Computed values

MS2 predicts that a neutral Cl monovacancy in a sheet of AlOCl (aluminum oxychloride) (24-site supercell) (remark: doubtful) has an ionization energy of 6.06 eV. DFT-PBEsol predicts that a (111) slab of NiGe<sub>2</sub> (nickel digermanide) (Fm-3m) (d<sub>slab</sub> = 13.1 Å) has a surface energy of 0.92 J m⁻². DFT-HSE06 predicts that Ru<sub>2</sub>PtCuAl<sub>2</sub> (Cmmm) has a mean density of states in a window of roughly ±0.4 eV centred on E<sub>F</sub> of 0.506 states/eV per atom. PET-OMat-S (machine-learned potential) gives Fe<sub>3</sub>Co<sub>7</sub> (P-6m2) a formation energy of 0.05 eV atom⁻¹. DFT-HSE06 gives the (11-20) surface of KNCO (R3m) (8.3 Å film) a surface energy of 0.17 J m⁻². In the lab, undoped CaSnO3 (R-3) shows a band gap of 4.4 eV (powder, optical absorption). DFT-HSE06 predicts that Ti at the Ca position in CaSnO<sub>3</sub> (calcium stannate) (R-3) (site fraction 1/8) has a calculated largest spacing between adjacent energy levels near the Fermi level of 4.301 eV, a calculated energy gap between occupied and unoccupied states of 0.365 eV, a net spin magnetic moment per cell of 2 μ_B and a maximum atom-resolved spin moment of 1.480 μ_B. PET-OMat-S (machine-learned potential) predicts that Pt<sub>8</sub>Te (I4/mmm) has a bulk modulus B<sub>0</sub> of 205 GPa. DFT-PBEsol gives a neutral Te monovacancy (site 2 of 3) in Pt<sub>3</sub>PdTe<sub>8</sub> (C2/m) (36-atom host supercell, chemical potentials taken from the elemental phases) an E<sub>form</sub> of 2.00 eV. DFT-PBEsol predicts that As at the Te position in Cd<sub>2</sub>HgSeTe<sub>2</sub> (C2) (site fraction 1/8) has a substitution energy E<sub>sub</sub> of 1.05 eV. r2SCAN+D3(BJ) gives a two-dimensional structure of Sn<sub>3</sub>O<sub>4</sub> (tritin tetroxide) (P2<sub>1</sub>/c) (2-layer slab) a harmonic average of the effective mass of holes over crystal directions of 0.778 m_e. DFT-HSE06 predicts that a (010) slab of Pd<sub>5</sub>Te (C2/m) (d<sub>slab</sub> = 4.0 Å) (remark: doubtful: it includes the strain energy of another functional's geometry) has a surface energy of 1.30 J m⁻². r2SCAN+D3(BJ)-ATM predicts that a (001) slab of ordered Ta<sub>0.2</sub>Nb<sub>0.8</sub> (I4/m) (d<sub>slab</sub> = 9.8 Å) has a WF of 3.55 eV. SevenNet-0 (machine-learned potential) predicts that CrMn<sub>2</sub>Ga (P4/mmm) (remark: doubtful: it relaxed to a cell whose proportions differ from the given one's by over 8%) has a Voigt–Reuss–Hill shear modulus of 62.00 GPa, an isotropic Young's modulus in the Voigt–Reuss–Hill (VRH) scheme of 170.4 GPa, a stiffness matrix element C11 of 302.4 GPa, a stiffness matrix element C12 of 212.4 GPa, a stiffness matrix element C13 of 198.9 GPa and a stiffness matrix element C33 of 239.6 GPa. rev-vdW-DF2 predicts that ordered W<sub>0.5</sub>Mo<sub>0.5</sub>Te<sub>2</sub> (Pmn2<sub>1</sub>) has a formation energy of -0.16 eV atom⁻¹. DFT-PBEsol predicts that a (100) slab of InAlO<sub>3</sub> (Pnma) (d<sub>slab</sub> = 10.5 Å) has a surface energy of 1.51 J m⁻². DFT-PBEsol predicts that neutral antisite Se on the Nb sublattice in LiAg<sub>2</sub>NbSe<sub>4</sub> (P-42m) (32-atom host supercell, chemical potentials taken from the elemental phases) has an E<sub>form</sub> of 5.14 eV. rev-vdW-DF2 predicts that a (101) slab of CdO (cadmium oxide) (I4/mcm) (d<sub>slab</sub> = 8.0 Å) has an ionization energy of 5.50 eV. DFT-r2SCAN gives TiTaC<sub>2</sub> (P4mm) a cell length a of 3.116 angstrom and a c-axis lattice parameter of 13.18 angstrom. SevenNet-l3i5 (machine-learned potential) gives a (110) slab of Hf<sub>4</sub>CoAg (P4/mmm) (d<sub>slab</sub> = 6.7 Å) a surface energy of 1.47 J m⁻². DFT-HSE06 predicts that MoCo2Al (Fm-3m) has a net magnetization of 0.75 μB per atom. HSE12 gives a (100) slab of Hf<sub>2</sub>PdGe<sub>2</sub> (P4/mbm) (d<sub>slab</sub> = 13.1 Å) a WF of 3.52 eV. DFT-HSE06 predicts that the (110) surface of V4Pt5Au (P4/mmm) (7.6 Å film) has a calculated band gap of 0.00 eV. DFT-r2SCAN predicts that Nb at the Ti position (6-fold site) in Ti<sub>2</sub>Co (Fd-3m) (site fraction 1/16) has a mean density of states in a window of roughly ±0.4 eV centred on E<sub>F</sub> of 1.071 states/eV per atom. OFR2 gives a neutral N interstitial in TaP (I41md) (36-atom cell, P-rich) (remark: doubtful: it includes the strain energy of another functional's geometry) an E<sub>form</sub> of 1.17 eV. DFT-PBEsol predicts that Sr2Ti2Bi2OF2 (Fmmm) (remark: doubtful: it relaxed to a cell whose proportions differ from the given one's by over 8%) has a mean density of states in a window of roughly ±0.4 eV centred on E<sub>F</sub> of 0.339 states/eV per atom. DD-r2SCANH gives C at the N position (site 2 of 4) in In<sub>2</sub>GaAl<sub>3</sub>N<sub>6</sub> (R3) (site fraction 1/24) (remark: doubtful) a calculated largest spacing between adjacent energy levels near the Fermi level of 1.657 eV. DFT-PBEsol predicts that a (110) slab of VAu<sub>8</sub> (I4/mmm) (d<sub>slab</sub> = 18.5 Å) (remark: not the ground state) has a net magnetization of 0.32 μB per atom. r2SCAN+rVV10 predicts that a (110) slab of NbCr (Pm-3m) (d<sub>slab</sub> = 4.3 Å) has a net magnetization of 1.00 μB per atom. rMS-RPBEl predicts that the (10-10) surface of CoPdSb2 (P-3m1) (17.1 Å film) has a mean density of states in a window of roughly ±0.2 eV centred on E<sub>F</sub> of 0.594 states/eV per atom. PBEsol+DMFT predicts that a (100) slab of CaCo<sub>2</sub>Sn<sub>2</sub> (I4/mmm) (d<sub>slab</sub> = 4.2 Å) has a maximum long-time d-shell magnetic moment in the paramagnetic phase of 0.866 μ_B, a maximum equal-time d-shell moment of 1.560 μ_B and a mass enhancement m*/m of 2.510. DFT-PBEsol gives a neutral Si monovacancy in PuSi<sub>2</sub> (plutonium disilicide) (P6/mmm) (36-site supercell) (remark: not the ground state) an average outward displacement of the defect's nearest neighbors of -0.587 angstrom and a maximum change in position of a host atom of 0.587 angstrom. DFT-r2SCAN predicts that a (001) slab of Hf<sub>2</sub>Nb<sub>2</sub>C<sub>3</sub> (C2/m) (d<sub>slab</sub> = 5.3 Å) has a mean density of states in a window of roughly ±0.2 eV centred on E<sub>F</sub> of 0.634 states/eV per atom.